According to r2SCAN, SnNd2I2 [R-3m] has a D_calc of 5.56 g cm⁻³ and an energy relative to competing phases of -28 meV per atom. At the r2SCAN+U with independent particles and r2SCAN+U's gap, where absorption reaches 1 per μm level, monoclinic MoGd2O6 (remark: 0.48 eV above the gap) shows an E(α = 1 μm⁻¹) of 2.97 eV. At the Boltzmann equation in r2SCAN level, Na2ZnGeO4 [Pc] shows a r2SCAN BTE coherent share of κ_lat at 300 K of 6.00 %, a highest-to-lowest directional ratio of lattice thermal conductivity κ_l at 300 K obtained by solving the BTE with r2SCAN force constants of 1.48, a r2SCAN BTE phonon thermal conductivity κ_ph in the direction of poorest heat conduction at 300 K of 5.14 W/(m·K), an average phonon broadening relative to mode frequency at 300 K from the BTE with the r2SCAN functional of 2.30 % and a r²SCAN-calculated mean κ_ph at 300 K of 6.4 W/(m·K). At the r2SCAN level, Zr8C5 [R-3m] shows a D_calc of 6.27 g cm⁻³, an energy relative to competing phases of 26 meV per atom, an E_coh of 7.26 eV/atom and an electronic DOS g(E_F) of 0.30 per eV per atom. According to Eliashberg theory (on r2SCAN's linear response, with PBEsol's spin-orbit correction), Ti2Hf2C3 [C2/m] has a Sommerfeld coefficient γ (r2SCAN, SOC-corrected where applicable) of 7.07 mJ/(mol K²), a T_c (anisotropic Eliashberg, r2SCAN, any SOC correction included) of 0.0 K, an electron-phonon interaction constant λ of 0.26, a r2SCAN superconducting transition temperature from isotropic Eliashberg theory including any spin-orbit correction of 0.0 K, a λ⟨ω²⟩ (r2SCAN, with any SOC correction) of 635 meV² and an electron-phonon-coupling-weighted log-average phonon energy of 36.3 meV. At the r2SCAN level, BaSe2S [P2_1] shows a B_0 of 35 GPa. At the HSE06 with spin-orbit coupling where it matters, over all directions level, anti-bixbyite zinc nitride shows an effective mass of electrons of 0.10 m_0. When Zn3N2 (Ia-3) is measured, the electron mass is 0.08 m_e (film). According to r2SCAN, Zr5Bi [R32] has a formation energy from the elements of -0.13 eV/atom. At the r2SCAN+rVV10 level, a (0001)-oriented Sn2As2Te5 surface [P-3m1] shows a surface energy σ of 0.17 J m⁻². At the r2SCAN level, zinc metagermanate ilmenite shows a D_calc of 6.26 g cm⁻³, an energy relative to competing phases of 16 meV per atom and an E_coh of 4.53 eV/atom. At the Boltzmann equation in r2SCAN, with Mg's mass set to 9 level, chalcopyrite MgSnAs2 [I-42d] (temperature: 300, mass of: Mg, mass: 9.0) shows a share of κ_lat due to interband phonon tunnelling at 300 K (r2SCAN, Boltzmann equation, mass substitution on one element) of 1.00 %, a relative weight of four-phonon processes in the scattering of heat-conducting phonons at 300 K after changing the mass of one atomic species (r2SCAN Boltzmann transport) of 9.0 %, a phonon MFP at 50% κ_L accumulation at 300 K from the r2SCAN BTE with the atomic mass of one element modified of 280.8 nm, a lattice thermal conductivity along the a axis at 300 K from the Boltzmann transport equation in r2SCAN with the atomic mass of one element changed of 13.86 W/(m·K), a b-axis lattice thermal conductivity at 300 K (BTE, r2SCAN) with the atomic mass of one element changed of 13.86 W/(m·K) and a phonon thermal conductivity in the c direction at 300 K from the BTE with r2SCAN force constants and one element assigned a different mass of 14.49 W/(m·K). At the r2SCAN+rVV10 level, Sr3(AsO4)2 (strontium arsenate) [R-3m] shows a V/N of 13.7 A^3/atom.